Simulation summary

v2-sregTM run on Te2As2S, isolated sheet, bilayer, 0° twist, Te atop As finished: ionization energy = 4.88 eV
MACE-MPA-0 (machine-learned potential) run on PdPtCo2Si2 (space group P-4m2) finished: formation energy per atom = -0.45 eV per atom
r2SCAN run on NbMgCaN3 (space group C2) finished: hole effective mass mh* harmonically averaged over directions = 0.617 m0
r2SCAN run on Ru2ZrGe2 (space group I4/mmm) finished: volumetric mass density = 8.775 g/cm3, mean NN distance = 2.552 Å, lattice parameter a = 4.161 Å, cell length c = 9.589 Å, average distance from Ge to its 5 nearest neighbors = 2.400 Å
r2SCAN+SOC run on AgAuIn4 (space group P-6m2), 1 + 1 superlattice finished: mean atomic volume = 22.8 Å^3/atom
HSE06 run on Al3Ni2CoRu2 (space group R3m) finished: calculated energy gap = 0.00 eV
r2SCAN+rVV10 run on Mo3Cr3Ge2 (space group R-3), (2+2) SL finished: density of states N(E) averaged over approximately EF ± 0.4 eV = 0.636 states/eV per atom
PBEsol run on Co3NiCa2Sr2 (space group Pmm2), (1+1) SL finished: density of states N(E) averaged over approximately EF ± 0.4 eV = 1.042 states/eV per atom, spin polarization around the Fermi energy = -41.73 %, largest on-site spin moment = 0.926 μB
vdW-DF2 run on Y2Sr2O4IBr (space group P4mm), (2+2) SL (remark: doubtful: it includes the strain energy of another functional's geometry) finished: formation energy per atom = -3.23 eV per atom
HSE06 run on AgYGe (space group P63/mmc) finished: density of states N(E) averaged over approximately EF ± 0.4 eV = 0.232 states/eV per atom
PET-OMAD-S (machine-learned potential) run on Zn2Mg2SSe3 (space group Cm) finished: mean atomic volume = 23.4 Å^3/atom
DSH run on Mg2SnSiN4 (space group Pm), 2 + 2 superlattice finished: calculated energy gap = 2.87 eV
LDA run on GeZrO3 (space group R3m) (remark: doubtful: it includes the strain energy of another functional's geometry) finished: formation energy per atom = -2.75 eV per atom
PBEsol run on Sn4Ni2Au2PdCu (space group P3m1), (1+1) SL finished: mean atomic volume = 17.7 Å^3/atom
vdW-DF run on TiHfCa2Sb4 (space group P21/m), (2+2) SL finished: density of states N(E) averaged over approximately EF ± 0.4 eV = 0.385 states/eV per atom
RPA@r2SCAN run on cubic CaGeO3 perovskite finished: formation energy per atom = -2.46 eV per atom; vs measured: CaGeO3 (P-1): formation enthalpy -1280 kJ/mol (298 K, thermochemical tables)
r2SCAN run on InPtTi (space group P63/mmc) finished: density of states N(E) averaged over approximately EF ± 0.4 eV = 0.681 states/eV per atom
PET-OMat-S (machine-learned potential) run on GaAlCuCo2Ti (space group Pmm2), (1+1) SL finished: polycrystalline shear modulus in the Voigt-Reuss-Hill approximation = 44.56 GPa, E_VRH = 120.9 GPa, ν_VRH = 0.357, longitudinal wave speed cL in a polycrystal = 5.325 km s⁻¹, transverse sound velocity vt of the polycrystalline aggregate = 2.514 km s⁻¹, Debye temperature derived from elastic moduli = 360.1 K
r2SCAN run on CdTi (space group P4/nmm) finished: volumetric mass density = 7.093 g/cm3, mean NN distance = 2.863 Å, lattice parameter a = 2.893 Å, cell length c = 8.969 Å, average distance from Cd to its 14 nearest neighbors = 3.191 Å; vs measured: a = 2.904, c = 8.954 Å (X-ray powder photographs)
r2SCAN run on PdCuHf2 (space group Pmm2), (3+3) SL finished: formation energy per atom = -0.42 eV per atom
SevenNet-0 (machine-learned potential) run on BiYO3 (space group P3m1), (1+1) SL finished: formation energy per atom = -2.35 eV per atom
r2SCAN+rVV10 run on Ni3RuTaTi (space group R3m) finished: density of states N(E) averaged over approximately EF ± 0.4 eV = 1.150 states/eV per atom
optB86b-vdW run on CoMnN2 (space group P-4m2), (2+2) SL (remark: doubtful: it includes the strain energy of another functional's geometry) finished: formation energy per atom = -0.31 eV per atom
LAK run on inverse Heusler CoFe2Ge finished: density of states N(E) averaged over approximately EF ± 0.4 eV = 0.648 states/eV per atom, spin polarization around the Fermi energy = -48.21 %, largest on-site spin moment = 2.879 μB
SevenNet-0 (machine-learned potential) run on CoRhMo2 (space group Pmmn) finished: mean atomic volume = 14.0 Å^3/atom
rev-vdW-DF2 run on HfSSe, isolated sheet, bilayer, 0° twist, Se atop Hf (remark: doubtful) finished: CBM depth below vacuum = 5.21 eV
MACE-MPA-0 (machine-learned potential) run on NbTaBa2O6 (space group Pmma), (2+2) SL finished: bulk elastic modulus = 158 GPa
r2SCAN run on BiGaBa (space group P3m1) finished: mean atomic volume = 34.0 Å^3/atom
BLYP run on Al2AgCuO4 (space group R-3m), (1+1) SL (remark: doubtful: it includes the strain energy of another functional's geometry) finished: formation energy per atom = -2.21 eV per atom
r2SCAN run on Hf2CoSb (space group P21/m) finished: average distance from Hf to its 2 nearest neighbors = 2.610 Å
r2SCAN run on tetragonal GeP finished: lattice parameter a = 3.532 Å, cell length c = 5.718 Å, volumetric mass density = 4.823 g/cm3, mean NN distance = 2.382 Å, average distance from P to its 5 nearest neighbors = 2.511 Å; vs measured: a = 3.544, c = 5.581 Å (powder, X-ray diffraction), density 4.9 g/cm³ (tetragonal high-pressure phase (distorted NaCl), quenched, X-ray density)
AFQMC run on zinc-blende ZnS (space group F-43m) finished: bulk elastic modulus = 77 GPa; vs measured: bulk modulus 77.1 GPa